| Crystal | Symmetry | System | Theory | Remark | Conduction band minimum below the vacuum level [eV] | observed |
|---|---|---|---|---|---|---|
| Ga<sub>4</sub>P<sub>2</sub>AsSb (11-20) | No. 160 | t<sub>film</sub> = 8.1 Å | PBE | - | 3.92 | - |
| CdHfO<sub>3</sub> (cadmium hafnate) | No. 161 | (11-20) surface, t<sub>film</sub> = 11.0 Å | PBEsol | - | 4.11 | - |
| LiI | Fm-3m | (110) surface, 4.3 Å film | HSE06@PBE | - | 1.96 | LiI (Fm-3m): electron affinity = 1.4 eV |
| HfZrS4 | I-4m2 | (100) surface, 7.6 Å film | PBE | - | 4.96 | - |
| ZrO2 | Pnma | (010) surface, 8.0 Å film | PBEsol | - | 2.66 | ZrO2 (phase not stated): electron affinity = 2.07 eV |
| Bi<sub>2</sub>Te<sub>2</sub>S | No. 160 | two-dimensional structure, 2 ML | PBE+D3(BJ) | doubtful | 4.11 | - |
| brucite MgH<sub>2</sub>O<sub>2</sub> | No. 164 | two-dimensional structure, 1 layer thick | r²SCAN+D4 | - | 0.76 | - |
| WS<sub>2</sub> (tungsten disulfide) | No. 194 | two-dimensional structure, 3 ML | LDA | - | 4.31 | WS2 (R3m): electron affinity = 3.62 eV (film, 1 layer, inverse photoemission with UPS) |